Computed values

DFT-PBEsol run on MgNi2O4 (I41/a), spins alternating (110) planes finished: volume = 10 A^3/atom
PET-OMAD-S (machine-learned potential) run on NbAs (Pnma) finished: volume = 17 A^3/atom; vs experimental value: NbAs (I41md): volume 17.39 Å³/atom (diffraction)